Computed values

Formula & Symmetry & System & Functional & Result & experiment \\
\hline
TaV$_{3}$Pd$_{4}$ & I4mm & - & DFT (PBEsol) & cell volume per atom 14.5 Å3/atom & - \\
V$_{4}$Mo & R$\bar{3}$m & - & HSE06 hybrid DFT & cell volume per atom 13.5 Å3/atom & - \\
InGa2BAs3P & Cm & - & DFT (PBEsol) & formation enthalpy -0.08 eV/atom & - \\
ordered Cd$_{0.2}$Zn$_{0.8}$O & R3m & ε$_{biax}$ = +1% in the (0001) plane & r2SCAN-L & calculated minimum direct band gap 0.389 eV & - \\
L12 Cu3Al & Pm-3m & - & AM05 & N(E) within ~0.2 eV of E$_{F}$ 0.293 states/eV per atom; mean magnitude of the group velocity on the Fermi surface 10.72 10⁵ m/s & - \\
CaPdF$_{6}$ & Fm$\bar{3}$m & - & DFT (PBEsol) & cell volume per atom 17.6 Å3/atom & CaPdF6 (R-3): volume = 14.18 Å³/atom (diffraction) \\
ScAuGe & F$\bar{4}$3m & -1.6% [111] uniaxial strain & evGW0@r2SCAN & calculated minimum direct band gap 0.956 eV & - \\
ordered Mg$_{0.8}$Zn$_{0.2}$S$_{0.4}$Te$_{0.6}$ & Imm2 & - & HSE06 hybrid DFT & calculated E$_{g}$ 2.63 eV & - \\